Calculated properties

Crystal  Space group  System  Method  Remark  Result  measured
PdGaAl  #216  -  r²SCAN  -  average volume per atom 17.1 Å³ per atom  -
TaZrWMo  #99  -  r²SCAN+SOC  -  formation energy from the elements 0.04 eV/atom  -
PbNb$_{2}$O$_{6}$  #12  -3% biaxial strain in the (001) plane  HSE  -  cell length a 9.708 Å; unit-cell parameter b 3.738 Å; lattice parameter c 7.697 Å; mass density 6.265 g/cm^3; average nearest-neighbour interatomic distance 1.923 Å; distance from lead to the closest atom in its first coordination shell 2.533 Å  unstrained PbNb2O6 (phase not stated): density = 6.6 g/cm³ (298 K)
Zn$_{4}$Hf$_{3}$SnO$_{12}$  #2  -  GGA-PBEsol  doubtful  harmonic average of the effective mass of holes over crystal directions 0.978 mₑ  -
Ni$_{2}$Sn$_{3}$  #164  -  HSE  -  bulk elastic modulus 91 GPa  -
Ba3Pd3Zn3Ga2Si  Cm  -  WC  doubtful: it includes the strain energy of another functional's geometry  formation energy from the elements -0.53 eV/atom  -
ceria (CeO$_{2}$)  #225  +2.4% uniaxial strain along [110]  PET-OMat-S (machine-learned potential)  -  average volume per atom 13.7 Å³ per atom  unstrained CeO2 (Fm-3m): volume = 13.20 Å³/atom (diffraction)
BeCdHgZnS$_{4}$  #6  -  PET-MAD-S 1.6 (machine-learned potential)  -  formation energy from the elements -0.79 eV/atom  -
NaO8  F222  -  GGA-PBEsol  -  formation energy from the elements -0.36 eV/atom  -
Y2Mn2FeCoGe4  C222  -  r²SCAN  -  average distance between Co and its 4 nearest neighbours 2.459 Å  -
Y$_{3}$AlO  #221  -  WC  -  formation energy from the elements -1.50 eV/atom  -
InGa$_{4}$As$_{2}$Sb$_{3}$  #160  +0.75% uniaxial strain along [0001]  PET-OMat-S (machine-learned potential)  without LO-TO splitting  highest optical phonon frequency at Γ 237 cm⁻¹  -